First-principles data

Formula, Space group, System, Method, Remark, Result, observed
Pb2ZrTiO6, No. 123, starting from the P4/mmm structure, DFT (PBE), -, softest optical mode frequency at q = 0 (negative if unstable) -274.3 1/cm, -
Li2AgGe, No. 166, external pressure of 1.5 GPa, r2SCAN meta-GGA, -, D(E) averaged from about 0.4 eV below to about 0.4 eV above EF 0.160 states/eV per atom, -
Al2NP, P3m1, -, DFT (PBEsol), -, bulk elastic modulus 117 GPa, -
hexagonal Mg2Ni, P6222, "+2.4% biaxial strain in the (11-20) plane, other dimensions held", DFT (PBE), -, average nearest-neighbor distance 2.677 Å; smallest first-neighbour distance of magnesium 2.684 Å; longest center-to-vertex distance in the Mg coordination polyhedron 3.493 Å, -
tetragonal HfO2, -, -, TPSS, -, theoretical smallest direct gap 4.912 eV, "HfO2 (monoclinic, P21/c): smallest direct gap = 5.61 eV (powder, 300 K, diffuse reflectance)"
GeSi2N4, No. 6, under biaxial strain of +1% in the (001) plane, DFT (PBE), -, conduction-band effective mass 0.39 m₀, -
InGa2PSb2, No. 44, "uniaxial [100] strain of +2.4%, laterally clamped", DFT (PBE), -, E_strain 4.443 meV per atom; longitudinal stress in uniaxial tension (+) or compression (−) 2.003 GPa, -
MgScYO4, No. 39, external pressure of 6 GPa, DFT (PBE), -, volume 12 Å³ per atom, -
Tl3NbS2Se2, No. 42, -, DFT (PBEsol), -, length of lattice vector a 10.46 Å; b-axis length 11.24 Å; lattice parameter c 7.728 Å; calculated density 6.788 g/cm³; average nearest-neighbor distance 2.600 Å; smallest first-neighbour distance of thallium 3.046 Å, -
Au2Ni3Sn2, C2/m, -1.5% uniaxial strain along [001], revPBE, -, theoretical Eg 0.0 eV, -
Ti3Fe5, No. 229, under biaxial strain of -1% in the (001) plane, SevenNet-0 (machine-learned potential), -, E_strain 1.777 meV per atom; ⟨σ∥⟩ (tension positive) -2.245 GPa, -
PbCdCl4, P4/mmm, -, PET-MAD-S 1.6 (machine-learned potential), -, volume 26 Å³ per atom, -
CrV3O6, No. 160, -, DFT (PBE), -, enthalpy of formation -1.9 eV atom⁻¹, -
MoP, P-6m2, "+1.6% uniaxial strain along [0001], other dimensions held", optB88-vdW, -, D(E) averaged from about 0.2 eV below to about 0.2 eV above EF 0.413 states/eV per atom; avg. Fermi velocity vF 5.912 10⁵ m/s; E_strain 5.582 meV per atom; longitudinal stress in uniaxial tension (+) or compression (−) 7.210 GPa, -
CdF2, No. 152, -, DFT-LDA, doubtful: it includes the strain energy of another functional's geometry, enthalpy of formation -2.2 eV atom⁻¹, "CdF2 (Fm-3m): formation enthalpy = -700.4 kJ/mol (298 K, fluorine bomb calorimetry)"
NbVSiGe, Pmm2, at 10 GPa, DFT (PBEsol), -, calculated density 7.226 g/cm³; average nearest-neighbor distance 2.540 Å; Nb-site bond length averaged over the 12 nearest neighbours 2.744 Å, -
Ag2CO3, No. 12, -, DFT (PBE), -, directionally averaged hole effective mass (harmonic mean) 1.485 m₀, -
Fe4Co, No. 139, -, r2SCAN+rVV10, -, theoretical Eg 0.0 eV, -
LiNO3, No. 160, -, GW (G0W0 from PBE), -, theoretical smallest direct gap 6.764 eV, -
SnZnSe2, -, 2D sheet, GLLB-SC, doubtful, directionally averaged hole effective mass (harmonic mean) 0.271 m₀, -
In3Ga2AlN6, No. 156, -, PET-OMAD-S (machine-learned potential), -, arithmetic mean of the Voigt and Reuss shear moduli 68.02 GPa; VRH-averaged elastic modulus E 177.6 GPa; elastic tensor component C11 243.7 GPa; elastic tensor component C12 108.3 GPa; elastic tensor component C13 91.61 GPa; elastic tensor component C33 304.9 GPa, -
InAlN2, No. 156, under biaxial strain of +1% in the (10-10) plane, HSE06@PBE, -, theoretical Eg 1.9 eV, "Al0.5In0.5N (alloy, wurtzite, P63mc): optical gap = 2.56 eV (film, sputtered on sapphire, degenerate n-type 10^20-10^21 cm-3, Burstein-Moss shifted)"
Sn2Pb3Si3, Pm, -2.4% biaxial strain in the (001) plane, DFT (PBE), -, D(E) averaged from about 0.2 eV below to about 0.2 eV above EF 0.422 states/eV per atom; ⟨σ∥⟩ (tension positive) -1.241 GPa, -
AlN, -, under biaxial strain of +0.75% in the (0001) plane, DFT (PBEsol), -, softest optical mode frequency at q = 0 (negative if unstable) 237.9 1/cm; mean high-frequency relative permittivity 4.592; directionally averaged long-wavelength refractive index 2.143; extraordinary minus ordinary refractive index 0.051, "unstrained AlN (P63mc): electronic permittivity = 4.6, refractive index = 2.15 (infrared)"